Simulation summary

According to RPBE, Ge6NbW2 in C222 (remark: doubtful: it includes the strain energy of another functional's geometry) has a formation energy per atom of 0.0 eV per atom.
According to GGA-PBEsol, As3Ga6PSb2 in Cm (on the lattice of In6PAs3Sb2) has a density of states N(E) averaged over approximately EF ± 0.4 eV of 0.420 states/eV per atom.
At the WC level, zinc-blende AlAs in F-43m (-0.5% biaxial strain in the (001) plane) shows an average volume per atom of 23 Å^3/atom. Experiment gives unstrained AlAs (F-43m) a volume of 22.67 Å³/atom (diffraction).
At the GGA-PBEsol level, PbTe2Zn in R-3m shows a unit cell dimension a of 4.236 Å, a lattice parameter c of 21.32 Å, a ρ of 7.936 g/cm^3 and a mean nearest-neighbour distance of 2.951 Å.
At the rev-vdW-DF2 level, BaS2Sn in P21/c shows a hole effective mass (harmonic mean over directions) of 0.479 m_e.
At the GGA-PBEsol level, GeSi2 in Imm2 (at 1 GPa) shows a minimum optical phonon frequency ω_min at the Γ point (imaginary modes negative) of 95.68 1/cm.
At the GGA-PBEsol level, vacancy-ordered layered perovskite cesium bismuth bromide (+1.5% uniaxial strain along [1-100]) shows an average ε∞ of 4.164 and a direction-averaged n(0) of 2.041.
At the GGA-PBE level, cadmium metastannate in R32 shows an electron band mass of 0.14 m_e.